Simulation summary

With GGA-PBE, we obtain for Cs₃VS₄ (I4̄3m) a magnetization M of 0.00 Bohr magnetons per atom. Calculations on Na₃RuH₇ (Imm2) with r²SCAN yield a formation energy per atom of -0.31 eV per atom. With r²SCAN, we obtain for K3CuF5 (C2/c) a magnetization M of 0.00 Bohr magnetons per atom. With r²SCAN+U, we obtain for CrWO₄ (C2/m) a formation energy per atom of -2.25 eV per atom. Calculations on Bi₂O₃ (bismuth sesquioxide) (R3̄c) with rev-vdW-DF2 yield a magnetization M of 0.00 Bohr magnetons per atom. Calculations on YMnAl (P6̄2m) with r²SCAN yield a formation energy per atom of -0.33 eV per atom. Calculations on Ni₃Sb₂S₂ (C2/m) with r²SCAN yield a magnetization M of 0.00 Bohr magnetons per atom. Calculations on Na₂RuTaO₆ (P2₁/c) with HSE06 yield a magnetization M of 0.00 Bohr magnetons per atom. Calculations on NaCdBi (Pnma) with r²SCAN yield a formation energy per atom of -0.34 eV per atom. Calculations on WO₃ (tungstia) (P2₁/c) with r²SCAN yield a density ρ of 7.25 g/cm3 and a crystal binding energy relative to isolated atoms of 6.44 eV per atom. In experiments on WO3 (triclinic, P-1), the cohesive energy is 6.3084 eV per atom (0 K). In experiments on WO3 (α), the density is 7.29 g/cm³ (theoretical (fully dense) density). Calculations on MnSe (P63mc) with HSE06 yield a theoretical smallest direct gap of 3.37 eV. Measurements on MnSe (P63mc) find a band gap of 3.5 eV (nanostructure, optical gap). With GGA-PBE, we obtain for CaRh₂BeB₂ (Cmmm) a density ρ of 6.52 g/cm3, an E_hull (compound itself excluded from the hull) of 164 meV per atom, a crystal binding energy relative to isolated atoms of 5.32 eV per atom and a total DOS at the Fermi energy of 0.39 per eV per atom. Calculations on Ag2PtCl6 (R-3) with optB86b-vdW yield a formation energy per atom of -0.64 eV per atom. In the lab, Ag2PtCl6 (Fm-3m) shows a formation enthalpy of -527 kJ/mol (single crystal, 298 K). With DD-r²SCANH with spin-orbit coupling, we obtain for cubic cesium trichlorogermanate an energy by which the lowest direct gap exceeds the band gap with the DD-r2SCANH functional of 0.00 eV. Calculations on SrPtSi₃ (I4mm) with r²SCAN+rVV10 yield a density ρ of 6.65 g/cm3, an E_hull (compound itself excluded from the hull) of -31 meV per atom, a crystal binding energy relative to isolated atoms of 5.21 eV per atom and a total DOS at the Fermi energy of 0.29 per eV per atom. With r²SCAN+rVV10, we obtain for K₆Ti₂S₉ (P1) a formation energy per atom of -1.37 eV per atom. With HSE06, we obtain for Ba₃Cr₂O₈ (barium chromate(V)) (R3̄m) a theoretical VBM–CBM gap of 1.98 eV. With r²SCAN+U+rVV10, we obtain for RbNiWCl₆ (P222₁) a magnetization M of 0.00 Bohr magnetons per atom. Calculations on Ca2HgTeO6 (P21/c) with r²SCAN yield a theoretical smallest direct gap of 1.56 eV. With GGA-PBE, we obtain for CeIrPtB (P3₂12) a cell volume per atom of 16.8 Å³/atom. Calculations on W₆Co₁₆Si₇ (Fm3̄m) with r²SCAN yield a maximum on-site magnetic moment of 1.15 μ_B and a saturation magnetisation μ_0M_s of 0.60 T. Calculations on SOCl2·H2O (P21) with r²SCAN yield a cell volume per atom of 18.1 Å³/atom. With r²SCAN+rVV10, we obtain for K4Te3 (P4/mmm) a formation energy per atom of -0.97 eV per atom. With a study of an altermagnet's splitting in HSE06 (with r²SCAN+U+rVV10's k-mesh correction), we obtain for FeCl₃ (iron trichloride) (R3̄c) (remark: from a coarse k-mesh) an average altermagnetic spin splitting (HSE06) of 0.032 eV.